Task: estimate the HSE06 result for Ca3Ga2O6 (I4/mmm).
Answer: calculated band gap 3.3 eV

Q: What does HSE06+D3 give for PS3Zn (R-3)?
A: The calculated band gap is 3.3 eV.
Measurements on PS3Zn (C2/m) find a band gap of 3.3 eV (optical absorption).